First-principles data

## Ca2CuO3 in Immm, orthorhombic
AM05 results
average volume per atom: 12.3 Å³ per atom
experiment: volume = 12.56 Å³/atom (diffraction)